First-principles data

[DFT-PBEsol] MnAu2 (I4/mmm): DOS within ~0.2 eV of EF = 0.314 states/eV per atom, average vF = 8.071 10⁵ m/s, spin polarization around the Fermi energy = 0.69 %, G_VRH = 38.73 GPa, Hill-averaged Young's modulus = 107.2 GPa, C11 = 164.9 GPa
[DFT-r2SCAN] cubic Rh₇Ag (Fm3̄m, No. 225), (001) in-plane biaxial strain of +2.4%, no out-of-plane cell relaxation: DOS within ~0.2 eV of EF = 1.562 states/eV per atom, strain energy per atom = 26.20 meV/atom, average in-plane stress (tensile positive) = 11.52 GPa
[DFT (LDA)] tetragonal Nb₂RuPt₃Si₄ (P4̄m2, No. 115), at 15 GPa: DOS within ~0.2 eV of EF = 0.520 states/eV per atom
[DFT-PBEsol] tetragonal ordered Sn₀.₅Ge₁.₅Pb₃ (I4̄m2, No. 119), (001) biaxial strain, ε = +1.5%: DOS within ~0.2 eV of EF = 0.232 states/eV per atom, strain energy per atom = 2.077 meV/atom, average in-plane stress (tensile positive) = 0.586 GPa
[DFT-PBEsol] rock-salt neptunium monophosphide: DOS within ~0.2 eV of EF = 3.302 states/eV per atom, average vF = 0.914 10⁵ m/s, spin polarization around the Fermi energy = 87.31 %, G_VRH = 34.64 GPa, Hill-averaged Young's modulus = 93.29 GPa, C11 = 278.1 GPa
[HSEsol] rhombohedral Sr₂Cu₂Al (R3̄m, No. 166), (0001) biaxial strain, ε = +2.4%: DOS within ~0.2 eV of EF = 0.518 states/eV per atom
[DFT (LDA)] orthorhombic Mg₂ScIn₃ (Cmmm, No. 65): DOS within ~0.2 eV of EF = 0.457 states/eV per atom
[DFT-r2SCAN] rock-salt InP (Fm-3m): DOS within ~0.2 eV of EF = 0.502 states/eV per atom, average vF = 7.090 10⁵ m/s
[OFR2] cubic ScPtCuAl (F4̄3m, No. 216): DOS within ~0.2 eV of EF = 0.466 states/eV per atom, average vF = 5.719 10⁵ m/s
[mBEEF] tetragonal NbW₆Mo (P4/mmm, No. 123): DOS within ~0.2 eV of EF = 0.383 states/eV per atom
[r2SCAN+SOC] triclinic Ti₂Co₃NiSiGe₃ (P1, No. 1), -1% uniaxial deformation along [100]: DOS within ~0.2 eV of EF = 0.685 states/eV per atom
[DFT-PBEsol] orthorhombic Co₂InAg₃Au₄ (Amm2, No. 38) (remark: not the ground state): DOS within ~0.2 eV of EF = 0.879 states/eV per atom, spin polarization around the Fermi energy = -63.33 %, maximum spin magnetic moment on a single atom = 1.788 Bohr magnetons
[DFT-PBEsol] orthorhombic Sn₂Pb₃Si₃ (Amm2, No. 38), (001) biaxial strain, ε = +0.75% (remark: doubtful: the k-mesh, or the interpolation on it, may be too coarse): DOS within ~0.2 eV of EF = 0.154 states/eV per atom
[OFR2] tetragonal TiCo₅Al₄ (P4/mmm, No. 123), +3% uniaxial deformation along [110]: DOS within ~0.2 eV of EF = 0.372 states/eV per atom, spin polarization around the Fermi energy = 30.00 %, maximum spin magnetic moment on a single atom = 0.454 Bohr magnetons
[DFT-PBEsol] TaTi (P4/nmm), -1.5% biaxial strain in the (100) plane: DOS within ~0.2 eV of EF = 1.802 states/eV per atom, average vF = 3.357 10⁵ m/s, strain energy per atom = 4.864 meV/atom, average in-plane stress (tensile positive) = -2.555 GPa
[DFT-HSE06] Zr6SiP2 (P-62m): DOS within ~0.2 eV of EF = 0.232 states/eV per atom
[DFT (LDA)] B2 rhodium aluminide, (110) biaxial strain, ε = -2%: DOS within ~0.2 eV of EF = 0.310 states/eV per atom, average vF = 5.195 10⁵ m/s
[DFT-HSE06] monoclinic MnCoPd₂Ni₂ (P2/m, No. 10): DOS within ~0.2 eV of EF = 0.217 states/eV per atom, spin polarization around the Fermi energy = -13.30 %, maximum spin magnetic moment on a single atom = 4.127 Bohr magnetons
[DFT (LDA)] hexagonal NbMnIn (P6₃/mmc, No. 194): DOS within ~0.2 eV of EF = 0.775 states/eV per atom, G_VRH = 51.60 GPa, Hill-averaged Young's modulus = 139.4 GPa, C11 = 231.3 GPa, C12 = 160.6 GPa, C13 = 76.87 GPa
[DFT (LDA)] orthorhombic manganese dioxide (MnO₂) (Pnnm, No. 58): DOS within ~0.2 eV of EF = 0.251 states/eV per atom, maximum spin magnetic moment on a single atom = 2.572 Bohr magnetons; vs observed: MnO2 (rutile, P42/mnm): ordered moment 2.34 μB (for Mn, neutron scattering)
[DFT-HSE06] tetragonal TaPd (P4/nmm, No. 129): DOS within ~0.2 eV of EF = 0.335 states/eV per atom, average vF = 7.214 10⁵ m/s
[DFT-PBEsol] tetragonal BaZnSb₂ (I4/mmm, No. 139), with the lattice vectors of BaZnBi₂: DOS within ~0.2 eV of EF = 0.213 states/eV per atom
[DFT-HSE06] cubic Sc₆In₂N (Fm3̄m, No. 225): DOS within ~0.2 eV of EF = 0.760 states/eV per atom
[DFT-r2SCAN] monoclinic IrCu₆ (C2/m, No. 12): DOS within ~0.2 eV of EF = 0.503 states/eV per atom
[DFT-PBEsol] tetragonal Ti₂Nb₂MoNi (P4mm, No. 99), (110) biaxial strain, ε = -3%: DOS within ~0.2 eV of EF = 1.060 states/eV per atom, strain energy per atom = 16.52 meV/atom, average in-plane stress (tensile positive) = -6.361 GPa
[DFT-PBEsol] cubic MgIrNiGa (F4̄3m, No. 216): DOS within ~0.2 eV of EF = 0.439 states/eV per atom, average vF = 5.081 10⁵ m/s, G_VRH = 44.78 GPa, Hill-averaged Young's modulus = 123.6 GPa, C11 = 187.6 GPa, C12 = 163.6 GPa
[r2SCAN+rVV10] rhombohedral Ga₄N₃P (R3m, No. 160): DOS within ~0.2 eV of EF = 0.050 states/eV per atom
[DFT (LDA)] rhombohedral Au₂SnSb₂ (R3̄m, No. 166), (0001) biaxial strain, ε = +3%: DOS within ~0.2 eV of EF = 0.502 states/eV per atom, strain energy per atom = 8.152 meV/atom, average in-plane stress (tensile positive) = 1.983 GPa
[DFT-r2SCAN] rhombohedral tungsten dinitride (WN₂) (R3̄m, No. 166): DOS within ~0.2 eV of EF = 0.319 states/eV per atom, average vF = 5.293 10⁵ m/s, G_VRH = 65.38 GPa, Hill-averaged Young's modulus = 184.3 GPa, C11 = 417.9 GPa, C12 = 297.9 GPa
[MS-B86bl] monoclinic V₂CrTe₆ (C2/m, No. 12): DOS within ~0.2 eV of EF = 0.492 states/eV per atom, spin polarization around the Fermi energy = 47.91 %, maximum spin magnetic moment on a single atom = 2.959 Bohr magnetons
[DFT-r2SCAN] rhombohedral GaBiO (R3̄m, No. 166), with the lattice vectors of FeBiO: DOS within ~0.2 eV of EF = 0.297 states/eV per atom
[DFT-HSE06] orthorhombic BaIr (Cmcm, No. 63): DOS within ~0.2 eV of EF = 0.366 states/eV per atom